Calculated properties

Mo3Rh (space group Pm-3n) by PBEsol (remark: without LO-TO splitting) -> highest-frequency Γ mode without LO–TO splitting 280 cm^-1
Sc2GeN (space group P63/mmc) by r²SCAN -> ρ(300 K) 39.9 micro-ohm cm
RbIrTe2 (space group P-3m1) by PBEsol -> heat of formation -0.51 eV/atom
RaSe (space group Fm-3m), at the lattice parameters of RaTe by r²SCAN -> mean NN distance 3.632 angstrom, average of the 6 shortest interatomic distances from the Se site 3.632 angstrom
Au4Bi3Ge4Sb (space group P3m1) by r²SCAN -> density of electronic states g(E) within roughly 0.4 eV on either side of the Fermi level 0.449 states/eV per atom, highest zone-center phonon frequency of the computed cell 150.8 cm^-1
Cr2Fe (space group Cmcm) by PBEsol -> calculated density 8.066 g cm⁻³, mean NN distance 2.355 angstrom, unit cell dimension a 2.829 angstrom, cell length b 11.67 angstrom, cell parameter along the c axis 3.986 angstrom, mean radius of the first coordination shell around the chromium site 2.566 angstrom
H6LaNaRu (space group F-43m), sheared by +4.5% between the [001] and [110] axes by HISS -> theoretical minimum vertical band gap 4.517 eV
S8Sn2TiW (space group C2/m) by r²SCAN -> density of electronic states g(E) within roughly 0.4 eV on either side of the Fermi level 0.392 states/eV per atom
m-GaTe, ε_[010] = +1.5%, uniaxial by r²SCAN+D3(BJ) (remark: without LO-TO splitting) -> highest-frequency Γ mode without LO–TO splitting 284 cm^-1; vs experiment: unstrained GaTe (monoclinic layered, C2/m): highest zone-centre phonon 280 cm⁻¹ (300 K, Raman spectroscopy)
Ba2LaO6Zr (space group C2/m), ε_[010] = -2.4%, uniaxial by r²SCAN -> lowest zone-centre optic mode frequency (negative when imaginary) 71.35 cm^-1
Ba4O8SnZr (space group Cmmm) by PET-OMat-S (machine-learned potential) -> cell volume per atom 17.2 Å^3/atom
ordered In0.8Al0.2As (space group I-4) by PET-OMat-S (machine-learned potential) -> lowest zone-centre optic mode frequency (negative when imaginary) 61.61 cm^-1, average κ_L at 300 K 12.22 W/(m·K), lattice thermal conductivity perpendicular to the c axis at 300 K 12.58 W/(m·K), c-axis phonon thermal conductivity κ_ph at T = 300 K 11.52 W/(m·K), orientation-averaged phonon thermal conductivity at 300 K for isotopically pure material 12.23 W/(m·K)
LiPbNO (space group R3m) by r²SCANh -> theoretical minimum vertical band gap 0.664 eV
B6Hf2Ti (space group P6/mmm) by PET-OMat-S (machine-learned potential) -> bulk modulus B 241 GPa
AsLaSSr (space group R3m) by PBEsol -> heat of formation -1.79 eV/atom
Ga3InS2Te2 (space group P3m1), at 6 gigapascals by HSE06+D3(BJ) -> theoretical minimum vertical band gap 0.793 eV
O3Ru2 (space group R-3c) by PBEsol (remark: doubtful: the cell is unstable against strain in DFT) -> C11 135.1 GPa, C12 456.7 GPa, C13 251.2 GPa, C33 296.1 GPa, C44 115.1 GPa
CoRuTaZn (space group F-43m) by LAK -> cell volume per atom 14.2 Å^3/atom
BIn3NSb3 (space group R3m) by HSE06 -> cell volume per atom 24.9 Å^3/atom
AlAs2Ga2P (space group I-4m2) by DSH -> theoretical minimum vertical band gap 2.421 eV
NiPt (space group R-3m) by LDA (VWN) -> magnetic moment 0.50 μB per atom; vs experiment: NiPt (disordered, Fm-3m): saturation moment per atom 0.25 μB (disordered, vibrating sample magnetometer)
I6Mn2Pb (space group C2/m) by PBEsol+SOC -> max. atomic spin moment m_s 4.356 Bohr magnetons, largest single-atom μ_orb (magnitude) 0.027 Bohr magnetons
AsInN2Ti4 (space group P-6m2), at the lattice parameters of Ti4AuInN2 by LDA -> density of electronic states g(E) within roughly 0.2 eV on either side of the Fermi level 0.611 states/eV per atom
Ge4PbSi3 (space group R3m), biaxially strained by -2.25% in the (0001) plane by PBEsol -> density of electronic states g(E) within roughly 0.2 eV on either side of the Fermi level 0.197 states/eV per atom, energy difference ΔE with respect to the unstrained lattice 10.61 meV atom⁻¹, mean in-plane stress σ_∥ (positive = tensile) -3.053 GPa
MnOZr3 (space group Pm-3m), ε_[110] = -3%, uniaxial by r²SCAN -> cell volume per atom 17.4 Å^3/atom
Sc4CN (space group P2/m) by PBEsol -> heat of formation -0.92 eV/atom
Hf2N6Nb3Ta (space group R32) by r²SCAN -> density of electronic states g(E) within roughly 0.4 eV on either side of the Fermi level 0.310 states/eV per atom
AsBa (space group P-62m) by PET-OMat-S (machine-learned potential) -> heat of formation -1.04 eV/atom
CdPb4Se5 (space group R-3m) by PBEsol -> heat of formation -0.52 eV/atom
BaBi2CaI2O4 (space group Amm2), biaxially strained by +1% in the (001) plane by HSEsol -> theoretical minimum vertical band gap 4.038 eV
Ge3HfN2Zr4 (space group Fmmm) by MS-B86bl -> heat of formation -0.34 eV/atom
Sc2SrSnO6 (space group R3), on the lattice of Sc2CaSnO6 by r²SCAN (remark: without LO-TO splitting) -> highest-frequency Γ mode without LO–TO splitting 717 cm^-1